Simulation summary

RbO (space group Immm) was studied in rSCAN, where its volume equals 22.0 Å³/atom. Within DFT-PBEsol, SrThBr6 (space group R-3, rhombohedral) (+1% biaxial strain in the (0001) plane) is found to have a volume of 37.0 Å³/atom. Within DFT-r2SCAN, BaPtGaSn2 (space group Fmm2, orthorhombic) is found to have a volume of 25.2 Å³/atom. Within DFT-HSE06, TiMo5 (space group P-1) is found to have a volume of 15.4 Å³/atom. ordered In0.2Ga0.8Sb (space group Imm2, orthorhombic) was studied in HSEsol, where its volume equals 29.1 Å³/atom. Hg2Cd4S3Se3 (space group P3m1, trigonal) was studied in DFT-HSE06, where its volume equals 27.4 Å³/atom. D019 Ni3Sn (-1.2% uniaxial strain along [1-100]) was studied in DFT-r2SCAN, where its volume equals 12.5 Å³/atom. Experiment gives unstrained Ni3Sn (P63/mmc) a volume of 12.89 Å³/atom (diffraction). Within r2SCAN+rVV10, Ga3AlAs2Sb2 (space group Pmm2, orthorhombic) is found to have a volume of 25.5 Å³/atom.